First-principles data

crystal & symmetry & system & experimental value & method & remark & result \\
\hline
(100) theta-Al2O3 surface & - & film 11.6 angstroms in thickness & Al2O3 (phase not stated): mean surface energy = 0.905 J/m² (face) & DFT-PBE & - & specific surface energy 0.62 J/m^2 \\
LiTa2S4 & P-3m1 & free-standing 2D crystal, thickness of 2 layers & - & DFT-r2SCAN & - & work function 5.91 eV \\
(100) ordered Zr0.25Ti0.75O2 surface & Cmmm & film 9.7 angstroms in thickness & - & SevenNet-l3i5 (machine-learned potential) & - & specific surface energy 0.72 J/m^2 \\
(11-20) ordered Ga0.8Al0.2P0.4As0.6 surface & R3m & film 7.8 angstroms in thickness & - & DFT-HSE06 & - & computed minimum direct energy gap 2.240 eV \\
InGaS2 & R3m & sheet, 2 layers & - & PBE0@PBE & doubtful & VBM depth below vacuum 7.11 eV \\
HgMg3S3Se & P3m1 & (11-20) surface, 10.3 Å film & - & WC & - & E_vac − E_CBM 3.72 eV \\
(0001) β-Ge3N4 surface & P6_3/m & film 4.7 angstroms in thickness & - & PBE+D3 & doubtful: it includes the strain energy of another functional's geometry & specific surface energy 2.13 J/m^2 \\
(010) VO2 surface & Pnma & film 7.6 angstroms in thickness & - & MACE-MPA-0 (machine-learned potential) & - & specific surface energy 0.49 J/m^2 \\
WMoTe4 & Pmma & - & - & vdW-DF & doubtful & hole effective mass (harmonic mean over directions) 0.755 m0 \\
(010) ordered Hf0.5Zr0.5Si surface & Pmc2_1 & film 15.7 angstroms in thickness & - & DFT-PBE & - & N(E) within ~0.2 eV of EF 0.551 states/eV per atom \\
Cu3AgSO & R3m & - & - & MACE-MPA-0 (machine-learned potential) & doubtful: it relaxed to a cell whose proportions differ from the given one's by over 8% & GH 3.51 GPa; E_VRH 10.27 GPa; highest phonon frequency at q = 0 for the cell used in the calculation 496.6 cm-1; ΔE_mix vs. P-43m Ag4SO and P-43m Cu4SO -15.25 meV/atom; Poisson's ratio νH in the Hill approximation 0.462; polycrystalline longitudinal sound velocity 3.026 km/s \\
ordered GeSe0.5Te0.5 & P2_1/m & free-standing 2D crystal, thickness of 2 layers & - & LDA+SOC & doubtful: the cells may differ in a second way, such as a distortion that only some of them made, so their differences needn't come from the stated change & VBM depth below vacuum 4.49 eV \\
YSc2GaN4 & R3m & neutral point defect Sc_{Y}, 32-atom host supercell & - & DFT-PBE & - & average outward displacement of the defect's nearest neighbors -0.073 Å; displacement d_max of the most displaced host atom 0.091 Å \\
(001) MgGeO2 surface & Pnma & film 15.1 angstroms in thickness & - & SCAN & - & VBM depth below vacuum 5.46 eV \\
CdHgSTe & R3m & (11-20) surface, 6.5 Å film & - & DFT-HSE06 & - & computed energy band gap 1.79 eV \\
(001) rock-salt LaS surface & Fm-3m & film 8.7 angstroms in thickness & - & DFT-PBE & doubtful: it includes the strain energy of another functional's geometry & specific surface energy 0.51 J/m^2 \\
ordered NiGe0.5Si0.5 & P2_1 & - & - & DFT (LDA) & doubtful: it includes the strain energy of another functional's geometry & ΔEf -0.35 eV per atom \\
HfZrNbN3 & P3m1 & (11-20) surface, 9.6 Å film & - & DFT-PBE & - & N(E) within ~0.2 eV of EF 0.426 states/eV per atom \\
Hf2ZrS4Te2 & - & neutral point defect V_{Hf} in a sheet, 36-atom supercell, elemental reference states & - & SevenNet-0 (machine-learned potential) & - & energy of formation 4.83 eV \\
LaNi4Al & P-6m2 & point defect Cd_{Al}, on 1 of 6 sublattice sites & - & DFT-PBEsol & - & substitution energy E_sub 1.46 eV \\
SrAl2Si2 & P-3m1 & point defect Cd_{Al}, on 1 of 12 sublattice sites & - & r2SCAN+rVV10 & - & N(E) within ~0.4 eV of EF 0.145 states/eV per atom \\
2H-LiNbS2 & - & - & volume = 15.49 Å³/atom (diffraction) & DFT-PBE & - & V/N 15.9 Å³ per atom \\
GeBiSbTe4 & - & free-standing 2D crystal & - & RPBE & - & computed maximum gap around the Fermi energy 0.557 eV; computed E_gap (HOMO-LUMO) 0.557 eV \\
InP & - & (110)-oriented slab, with a thickness of about 12 Å & - & DFT (LDA) & - & VBM depth below vacuum 5.33 eV \\
orthorhombic MgSiN2 & Pna21 & Ga substituting for Si, 1 in 8 & - & MACE-MPA-0 (machine-learned potential) & - & substitution energy E_sub 3.15 eV \\
(11-20) ordered Mg0.5Cd0.25Zn0.25O surface & P3m1 & film 6.6 angstroms in thickness & - & DFT-r2SCAN & - & E_vac − E_CBM 3.67 eV \\
Lu2Pd2Pb & P4/mbm & neutral Lu vacancy, 30-atom cell & - & DFT-r2SCAN & - & N(E) within ~0.4 eV of EF 0.468 states/eV per atom \\
Mg2TiSiO6 & Cm & neutral Mg vacancy (6-fold site), 30-atom cell, from the pure elements & - & SevenNet-l3i5+D3(BJ) (machine-learned potential) & - & energy of formation 7.83 eV \\
CdCl2 & R-3m & free-standing 2D crystal, 1 monolayer & - & r2SCAN+D4 & - & VBM depth below vacuum 8.36 eV \\
Ta3WO8 & C2/m & - & - & rSCAN & - & N(E) within ~0.4 eV of EF 0.386 states/eV per atom \\
Co4Al3Fe & Im-3m & neutral Co-on-Al antisite, 32-atom cell & - & DFT-PBEsol & - & N(E) within ~0.4 eV of EF 0.610 states/eV per atom; spin polarization near EF -5.31 %; total spin moment per cell 24.43 Bohr magnetons; max. atomic spin moment ms 2.691 Bohr magnetons \\
β-InSe & - & free-standing 2D crystal, 1 monolayer & - & r2SCAN+D3(BJ) & - & effective mass of electrons 0.20 m0 \\